DFT results

formula	symmetry	system	theory	result	experimental value
GaInS₃	R3c	-	RPBE	theoretical bandgap energy 0.25 eV	GaInS3 (P61): band gap = 2.73 eV (imaging spectroscopic ellipsometry)
SiC	P-6m2	+1% uniaxial strain along [1-100]	GFN1-xTB (tight binding)	average volume per atom 16.0 Å3/atom	unstrained SiC (R3m): volume = 10.33 Å³/atom (diffraction)